Computed values

Formula & Symmetry & System & Theory & Calculated energy gap [eV] & expt. \\
\hline
Ca2SnTeO6 & C2/m & +1.5% biaxial strain in the (001) plane & HSE06@PBE & 2.0 & - \\
MoSnS$_{4}$ & Cmmm, orthorhombic & pressurized to 2 GPa & GGA-PBEsol & 0.0 & - \\
wurtzite beryllium selenide & - & - & HSE & 4.1 & BeSe (F-43m): band gap = 4.2 eV \\
hcp magnesium & P6$_{3}$/mmc, hexagonal & pressurized to 6 GPa & r²SCAN & 0.0 & Mg (P63/mmc) at ambient pressure: band gap = 0 eV (a metal, no gap) \\
CaMgF4 & Cmc21 & - & HSE06@PBE & 8.8 & - \\
Ti$_{2}$Cr$_{2}$AlN$_{3}$ & P6$_{3}$mc, hexagonal & -4.5% equibiaxial strain in (0001) & GGA-PBE & 0.0 & - \\
CsHgSbSe$_{3}$ & Cmc2$_{1}$, orthorhombic & -2% equibiaxial strain in (100) & PBE0@PBE & 2.2 & unstrained CsHgSbSe3 (orthorhombic): band gap = 1.65 eV \\
BaCaHfZrO$_{6}$ & I-4, tetragonal & -0.5% equibiaxial strain in (100) & mBJ & 5.0 & - \\
GeBiInTe4 & I-4m2 & - & LDA & 0.0 & - \\
rock-salt sodium bromide & - & - & GW (G0W0@PBE) & 6.8 & band gap = 7.1 eV \\
MgZnTe$_{2}$ & P3m1, trigonal & +1% equibiaxial strain in (0001) & WC & 1.1 & - \\
magnesium telluride & F-43m, cubic & - & HSE06@PBE & 3.2 & band gap = 3.5 eV (quoted in the Experimental column of Table 1) \\
HfWN$_{2}$ & P-6m2, hexagonal & sheared by +3.38% between the [0001] and [11-20] axes & LAK & 0.0 & - \\
Al$_{2}$GeSiO$_{7}$ & Cm, monoclinic & +1% equibiaxial strain in (001) & r²SCAN & 4.2 & - \\
In3AlGaAs5 & Cm & -0.5% uniaxial strain along [010] & LDA & 0.0 & - \\
lutetium tetraboride & P4/mbm, tetragonal & - & GGA-PBE & 0.0 & - \\